tetragonal Zn4RbAs3 in P4/mmm, +0.75% (001) biaxial strain by PBE0 -> theoretical band gap Eg 1.13 eV [experiment: unstrained Zn4RbAs3 (P4/mmm): band gap 0.58 eV (polycrystal, Arrhenius fit of intrinsic resistivity above 595 K)]
tetragonal SnRuSr2O6 in I4/m, at p = 5 GPa by PBEsol -> theoretical band gap Eg 0.00 eV
orthorhombic LaBO3 in Pnma, at p = 3 GPa by HSE06 -> theoretical band gap Eg 6.87 eV
ScInN2 in R-3m, -1% biaxial strain in the (0001) plane by LDA -> theoretical band gap Eg 1.71 eV
ScCu2GaO4 in P-3m1 by PBE+U+D3(BJ)-ATM -> theoretical band gap Eg 1.60 eV
AlTa3C2 MAX phase, -3% uniaxial deformation along [0001] by LAK -> theoretical band gap Eg 0.00 eV
defect chalcopyrite In2ZnSe4 by GLLB-SC -> theoretical band gap Eg 1.96 eV [experiment: band gap 1.82 eV (defect chalcopyrite, 298 K)]
GaInTe2, 2D sheet by LDA -> theoretical band gap Eg 1.36 eV
trigonal GaInN2 in P3m1, -1.5% uniaxial deformation along [11-20] by GW (G₀W₀@PBE) -> theoretical band gap Eg 0.82 eV [experiment: In0.5Ga0.5N (alloy, wurtzite, P63mc): band gap 1.75 eV (film, 295 K, optical absorption)]
cubic GeI4 in P-43m, constrained to the SnI4 lattice by HSE06 -> theoretical band gap Eg 2.02 eV
trigonal CaMg2AsBi in P3m1 by GW (G₀W₀@PBE) -> theoretical band gap Eg 1.13 eV
L21 AlFe2Nb by HSE06 -> theoretical band gap Eg 1.25 eV